First-principles data

We ran PBEsol+DMFT on TiW2AgAl5(010) [Fmm2] (6.7 Å slab) and found that its largest lasting magnetic moment of any d shell in the paramagnetic regime is 0.086 μB, its instantaneous d-shell moment (maximum over sites) is 1.598 μB and its quasiparticle mass enhancement 1/Z is 1.021.
When a neutral Co vacancy in AuCoO2 [P63/mmc] (32-atom cell, from the pure elements) is calculated with GGA-PBEsol (remark: doubtful), the formation energy E_f is 3.2 eV.
When a neutral Al vacancy (V_Al) in Zr3CuAl3Ge2 [P-62m] (27-atom supercell, elemental reference states) is calculated with GGA-PBEsol, the formation energy E_f is 2.1 eV.
When the (11-20) surface of LiO [P-6m2] (7.8 Å film) is calculated with HSE12, the electron affinity (EA) is 1.0 eV.
We ran GGA-PBEsol on Cd2ZnTe3 [Cc] and found that its calculated band gap E_g is 0.8 eV.
When Ba6PtS5(010) [C2/m] (20.1 Å slab) is calculated with HSE12s+SOC, the calculated smallest direct gap is 2.560 eV.
When Te6Se17IO6 [P1] is calculated with HSE06 hybrid DFT, the calculated HOMO-LUMO gap is 0.683 eV and the highest spin moment of any atom is 0.305 μB.
When ordered In0.25Al0.75As0.75Sb0.25(010) [Cm] (10.4 Å slab) is calculated with PET-MAD-S 1.6+D3(BJ) (machine-learned potential), the surface energy per unit area is 0.8 J m⁻².
When MgZr6Bi2 [P-62m] is calculated with GGA-PBEsol, the density of states within about 0.2 eV of the Fermi energy is 0.705 states/eV per atom, the G_VRH is 43.81 GPa, the VRH-averaged elastic modulus E is 114.9 GPa, the stiffness matrix element C11 is 163.3 GPa, the stiffness matrix element C12 is 77.93 GPa and the stiffness matrix element C13 is 80.61 GPa.
When CaV2B6 [Immm] is calculated with r2SCAN meta-GGA, the average volume per atom is 10 Å³/atom.
We ran MACE-MPA-0 (machine-learned potential) on TaNb2W13 [Amm2] and found that its transverse wave speed c_T in a polycrystalline solid is 2.779 km s⁻¹ and its elastic Debye temperature θ_D is 364.9 K.
When MgFeIr2 [P4/mmm] is calculated with PBEsol+DMFT, the largest lasting magnetic moment of any d shell in the paramagnetic regime is 1.339 μB and the instantaneous d-shell moment (maximum over sites) is 2.164 μB.
We ran TPSS on CoPd [P-6m2] and found that its density of states within about 0.4 eV of the Fermi energy is 1.088 states/eV per atom, its DOS spin polarization near E_F is -72.74 % and its highest spin moment of any atom is 1.932 μB. Experiment gives CoPd (phase not stated) an ordered moment of 1.97 μB (for Co, neutron diffraction).
We ran HSE06+D3 on a sheet of HfSnS4 [P21/m] (1 layer) and found that its calculated smallest direct gap is 2.490 eV.
When a neutral La vacancy (V_La) in LaY3O6 [R3] (70 atoms per supercell) is calculated with HSE06 hybrid DFT, the mean outward relaxation of the nearest neighbours around the defect is 0.323 Å and the largest displacement magnitude among host-lattice atoms is 0.343 Å.
When O substituting for N (next to 6 Mo) in NbMo2CrN4 [P3m1] (1 in 16) is calculated with MS0 (remark: doubtful: it includes the strain energy of another functional's geometry), the substitutional energy is -0.7 eV.
We ran DFT-LDA on Fe2RuIr8 [C2/m] (remark: not the ground state) and found that its net magnetic moment μ is 0.4 μB/atom.
We ran GAM on the (10-10) surface of HfPdNiAl [P63mc] (10.8 Å film) and found that its density of states within about 0.2 eV of the Fermi energy is 0.636 states/eV per atom.
We ran optB88-vdW on Ag8Sn3(100) [C2/m] (9.1 Å slab) (remark: doubtful) and found that its density of states within about 0.2 eV of the Fermi energy is 0.367 states/eV per atom.
We ran HSE06 hybrid DFT on the (110) surface of Co2Pt [I4/mmm] (9.3 Å film) and found that its density of states within about 0.2 eV of the Fermi energy is 0.331 states/eV per atom, its DOS spin polarization near E_F is -14.11 % and its highest spin moment of any atom is 2.337 μB.
When a Ge atom occupying a Si lattice site (Ge_Si) in ZrCo3Si2 [P6/mmm] (1 in every 12 substituted) is calculated with r2SCAN+SOC, the density of states within about 0.4 eV of the Fermi energy is 0.570 states/eV per atom.
We ran EV93 on clinopyroxene CaZnGe2O6(001) (5.2 Å slab) and found that its electron affinity (EA) is 3.3 eV.
When ScTi2Fe3 [P4/mmm] is calculated with BLYP, the density of states within about 0.4 eV of the Fermi energy is 0.731 states/eV per atom.
When ZrTi6Sb6 [P6/mmm] is calculated with PET-MAD-S 1.6 (machine-learned potential), the stiffness matrix element C44 is 58.06 GPa, the Poisson's ratio from the Hill-averaged bulk and shear moduli is 0.233, the polycrystalline longitudinal sound velocity is 5.048 km s⁻¹, the transverse wave speed c_T in a polycrystalline solid is 2.977 km s⁻¹ and the elastic Debye temperature θ_D is 362.3 K.
We ran B3PW91 on 2H delafossite silver aluminium oxide and found that its calculated largest energy gap near the Fermi level is 3.249 eV and its calculated HOMO-LUMO gap is 3.249 eV. In the lab, AgAlO2 (Pna21) shows a band gap of 2.95 eV (powder).
When ordered Hg0.25Zn0.75S0.25Se0.75(010) [Cm] (4.0 Å slab) is calculated with GGA-PBEsol, the electron affinity (EA) is 3.7 eV.
When a Fe atom occupying a Mn lattice site (Fe_Mn) in Hf2CrMn3 [R-3m] (1 in every 12 substituted) is calculated with r2SCAN meta-GGA (remark: doubtful), the density of states within about 0.4 eV of the Fermi energy is 0.663 states/eV per atom, the DOS spin polarization near E_F is 3.56 %, the net magnetic moment of the simulation cell (spin only) is 14.12 μB and the highest spin moment of any atom is 2.759 μB.
We ran r2SCAN meta-GGA on a neutral S vacancy (V_S) in In2TeS4 [I4/m] (28 atoms per supercell) and found that its mean outward relaxation of the nearest neighbours around the defect is -0.315 Å and its largest displacement magnitude among host-lattice atoms is 1.120 Å.
We ran r2SCAN meta-GGA on a neutral Pd vacancy (site 2 of 7) in Pd13In3 [Amm2] (32-atom cell) and found that its density of states within about 0.4 eV of the Fermi energy is 0.773 states/eV per atom.
When ZrNi2Si(10-10) [P63/mmc] (6.8 Å slab) is calculated with r2SCAN+rVV10, the density of states within about 0.2 eV of the Fermi energy is 0.811 states/eV per atom.
When rubidium nickel tribromide [P63/mmc] is calculated with WC (remark: not the ground state), the net magnetic moment μ is 0.4 μB/atom.
We ran GGA-PBEsol on Ta2NbMo5 [I4/mmm] and found that its average volume per atom is 16 Å³/atom.